Computed values

BiAlO2S (P4mm) | BLYP | volume 16.3 Å³/atom
defect stannite cadmium indium telluride | GGA-PBEsol | volume 34.3 Å³/atom; vs experiment: CdIn2Te4 (I-4): volume = 34.10 Å³/atom (diffraction)